YB6 (space group Pm-3m)
functional: PBEsol+SOC
electronic density of states near the Fermi level (within about 0.4 eV): 0.120 states/eV per atom

In3Ga2PAs4 (space group Cm)
functional: r2SCAN+rVV10
CBM effective mass: 0.03 mₑ

beta-GaS (space group P6_3/mmc), hafnium dopant on a gallium site, substituted fraction x = 1/16
functional: MGGAC
theoretical width of the largest electronic gap close to EF: 1.456 eV
theoretical HOMO-LUMO gap: 0.000 eV
observed: undoped GaS (beta polytype, hexagonal, P63/mmc): band gap 2.59 eV (77 K)

Si2Te, neutral Si vacancy (next to 2 Si and 2 Te) in a sheet, 24-atom cell, Si-rich
functional: r2SCAN meta-GGA
E_form: 1.12 eV

Sr2TiPtO6(100) surface (space group I4/m), 8.2 Å thick layer
functional: HISS
remark: doubtful: it includes the strain energy of another functional's geometry
surface energy: 1.53 J m-2

Ti4Fe3Pd (space group P4/mmm), manganese dopant on an iron site (site 1 of 3), substituted fraction x = 1/12
functional: r2SCAN meta-GGA
remark: doubtful
substitution energy: 0.15 eV

Nb3Rh (space group Pm-3n), Mo substituting for Nb, 1 in 24
functional: PET-MAD-S 1.6 (machine-learned potential)
substitution energy: 0.23 eV

Cs4IrO4 (space group C2/m)
functional: GGA-PBEsol
maximum atom-resolved spin moment: 1.122 μB

Ga8Sn(101) surface (space group I4/mmm), 8.0 Å thick layer
functional: HSE06 hybrid DFT
theoretical electronic band gap: 0.00 eV

RbGeO6I (space group P312), neutral interstitial argon, pure-element reservoirs, 27-atom supercell
functional: OFR2
remark: doubtful: it includes the strain energy of another functional's geometry
E_form: 0.89 eV

NbWMo2Te8 (space group P-6m2)
functional: WC
electronic density of states near the Fermi level (within about 0.4 eV): 0.304 states/eV per atom

Ca2ScTaO6 (space group Fm-3m)
functional: LDA (VWN)
CBM effective mass: 0.53 mₑ